Simulation summary

r2SCAN run on Ca4Zn3HgAs4 (P1) finished: mean atomic volume = 23 A^3/atom
r2SCAN run on In2GaAlP3As (Cm) finished: ΔH_f = -0.5 eV per atom
PBEsol run on CsSnSb (R3m) (remark: doubtful: the gap is so narrow that the bands may be inverted) finished: m_e* = 0.12 m_e
PET-OMat-S (machine-learned potential) run on Ag2NiS4Sn (Fmm2) finished: mean atomic volume = 22 A^3/atom
HSE06 run on AgInSe4Zn2 (I-42m), (001) in-plane biaxial strain of -1.5% (remark: without LO-TO splitting) finished: ω_max(Γ) = 224 cm⁻¹
PET-MAD-S 1.6 (machine-learned potential) run on AsCsMg2NaP (Imm2) finished: ΔH_f = -0.8 eV per atom
WC run on AlInNi2 (P63/mmc) finished: electronic density of states near the Fermi level (within about 0.2 eV) = 0.441 states/eV per atom
r2SCAN run on PdPt6Ti (P4/mmm) finished: ΔH_f = -0.5 eV per atom
MS1 run on Mg5STe4 (R3m) finished: calculated lowest direct bandgap = 2.627 eV
HSE06 run on L12 Ir3Ti (Pm-3m) finished: lowest zone-centre optic mode frequency (negative when imaginary) = 133.3 cm⁻¹
PET-MAD-S 1.6 (machine-learned potential) run on SrIn2PbCl6 (R3) finished: lowest zone-centre optic mode frequency (negative when imaginary) = 30.27 cm⁻¹
MACE-MPA-0 (machine-learned potential) run on Cu10AgAu (C2/m) finished: ΔH_f = 0.0 eV per atom
EAM (force field) run on AgAu4Ni (P4/mmm), shear strain of +1.5% between the [100] and [001] directions finished: strain energy = 0.569 meV per atom, shear stress = 0.760 GPa
r2SCAN run on AlCaHfIr2 (I-4m2) finished: ρ(300 K) = 26 μΩ·cm
PET-MAD-S 1.6 (machine-learned potential) run on SiTiZr (Ima2) finished: mean atomic volume = 18 A^3/atom
PBEsol+DMFT run on MnRuNiAl (F-43m), +2.25% uniaxial strain along [001], other dimensions held finished: largest persistent d-electron local moment in the paramagnet = 3.443 Bohr magnetons, maximum equal-time d-shell moment = 3.635 Bohr magnetons
PBEsol run on AlInN2 (R-3m), (11-20) in-plane biaxial strain of -0.8% finished: calculated band gap = 2.0 eV; vs experimental value: Al0.5In0.5N (alloy, wurtzite, P63mc): optical gap = 2.56 eV (film, sputtered on sapphire, degenerate n-type 10^20-10^21 cm-3, Burstein-Moss shifted)
r2SCAN run on MnNb4 (I4/m) finished: mean atomic volume = 17 A^3/atom
PET-OMAD-S (machine-learned potential) run on C2SiTi (P-4m2) finished: Voigt–Reuss–Hill shear modulus = 57.99 GPa, aggregate Young's modulus Y (VRH) = 157.5 GPa, elastic stiffness c11 = 348.2 GPa, elastic stiffness c12 = 65.90 GPa, elastic stiffness c13 = 136.4 GPa, elastic stiffness c33 = 286.3 GPa
PBEsol run on NbTaZr (P3m1) finished: mean atomic volume = 19 A^3/atom
CHGNet 0.3.0 (machine-learned potential) run on Ni4W (I4/m), uniaxially strained by +2% along [100] finished: mean atomic volume = 12 A^3/atom; vs experimental value: unstrained Ni4W (I4/m): volume = 11.67 Å³/atom (diffraction)
PBEsol run on As2CaRhRu (I-4m2) finished: mean atomic volume = 18 A^3/atom
LDA run on Pd5Zn (Cmmm) finished: electronic density of states near the Fermi level (within about 0.2 eV) = 1.032 states/eV per atom
PBEsol run on As6Cu2Ge3Pb (P1) finished: mean atomic volume = 23 A^3/atom